ordered Si₀.₅Ge₀.₅ (#25), +1.6% (001) biaxial strain by Tersoff (force field) (remark: without LO-TO splitting) → highest-frequency Γ mode without LO–TO splitting 490 cm-1 [experiment: Si0.5Ge0.5 (diamond-type random alloy, Fd-3m): highest zone-centre phonon = 490 cm⁻¹ (film, 300 K, Raman scattering)]
Pb3ZrTi2O9 (Cmmm) by MACE-MPA-0+D3(BJ) (machine-learned potential) (remark: without LO-TO splitting) → highest-frequency Γ mode without LO–TO splitting 814 cm-1